With r2SCAN, we obtain for Sr3Mg2P4 (C2/m) (+2% biaxial strain in the (100) plane, other dimensions held) an elastic strain energy of 7.445 meV per atom and an average in-plane normal stress (+ tensile, − compressive) of 2.400 GPa.

With rev-vdW-DF2, we obtain for Zr₂TiSe₃Te₃ (P3m1) a mean atomic volume of 26.3 Å3/atom.

Calculations on NiVO₄ (P2/c) (at 1.5 GPa) with PBEsol yield a total magnetic moment per atom of 0.15 Bohr magnetons per atom.

With r2SCAN+SOC, we obtain for Mg₂Y₆N (Fm3̄m) (-1.6% biaxial strain in the (001) plane) a DOS within ~0.2 eV of E_F of 0.825 states/eV per atom, an elastic strain energy of 4.726 meV per atom and an average in-plane normal stress (+ tensile, − compressive) of -1.718 GPa.

With PBEsol+DMFT, we obtain for Ni₅SnP (P4/mmm) a largest paramagnetic-state d-shell local moment at long times of 0.061 μB, an instantaneous d-shell moment (maximum over sites) of 0.983 μB and a quasiparticle mass enhancement of 1.335.

Calculations on Ca₂MgAg₄Ga₃ (P4̄m2) with PET-OMat-S (machine-learned potential) (remark: doubtful: it relaxed to a cell whose proportions differ from the given one's by over 8%; without LO-TO splitting) yield a maximum zone-center phonon frequency (no LO-TO splitting) of 217 1/cm.

Calculations on InBiSb₂O₈ (I4̄) with PBEsol yield an enthalpy of formation of -1.41 eV/atom.

Calculations on Hf₉Pd₁₁ (I4/m) with PBEsol yield an enthalpy of formation of -0.68 eV/atom.

With PBEsol, we obtain for Li2SnGeS4 (Cm) (-0.5% biaxial strain in the (100) plane) an electron effective mass m* of 0.40 mₑ.

With PBEsol, we obtain for POF (P4₁2₁2) a mean atomic volume of 14.8 Å3/atom.

Calculations on GaMnIr₂ (P4/mmm) with MACE-MPA-0 (machine-learned potential) yield a mean atomic volume of 14.1 Å3/atom.

With BEEF-vdW, we obtain for ordered Ba₀.₅Sr₀.₅TiO₃ (R3m) (remark: doubtful) an orientationally averaged effective hole mass (harmonic average) of 1.503 mₑ.

With r2SCAN, we obtain for Li₂Ge₂S₃ (C2/m) a mean atomic volume of 20.5 Å3/atom.

With r2SCAN, we obtain for bismuth niobate (P1̄) a mean atomic volume of 13.7 Å3/atom. Experimentally, BiNbO4 (P-1) has a volume of 13.55 Å³/atom (diffraction).

Calculations on ordered TiBr₂.₅Cl₀.₅ (Amm2) with r2SCAN (remark: doubtful: it includes the strain energy of another functional's geometry) yield an enthalpy of formation of -1.63 eV/atom.

Calculations on silver thioarsenate (Pmn2₁) (at 0.5 GPa) with PET-OMat-S+D3(BJ) (machine-learned potential) yield a mean atomic volume of 21.4 Å3/atom. When Ag3AsS4 (Pmn21) at ambient pressure is measured, the volume is 22.33 Å³/atom (diffraction).

Calculations on AlGa4PAs4 (R3m) with r2SCAN yield a mean atomic volume of 22.3 Å3/atom.

Calculations on Mo₃S₂Te₄ (P3m1) (at 4.5 GPa) with sX-LDA yield a calculated bandgap of 0.00 eV.

With PBEsol, we obtain for Cs2NiBrCl5 (I4mm) (-1.2% biaxial strain in the (001) plane) a calculated bandgap of 0.47 eV.

With HSE06, we obtain for lanthanum (Im3̄m) a DOS within ~0.2 eV of E_F of 2.510 states/eV per atom and a Fermi velocity averaged over the Fermi surface of 3.138 10⁵ m/s.

With PBEsol, we obtain for Sc₅Ga₃ (P6₃/mcm) a mean atomic volume of 20.4 Å3/atom.

Calculations on CaPdSn (P2₁/c) with MACE-MPA-0 (machine-learned potential) yield a mean atomic volume of 24.2 Å3/atom.

With optB86b-vdW, we obtain for CrCo (Pnma) (at 5 GPa) a calculated bandgap of 0.00 eV.

With PBEsol+SOC, we obtain for RbMnS₂ (I4̄m2) (remark: not the ground state) a total magnetic moment per atom of 1.00 Bohr magnetons per atom.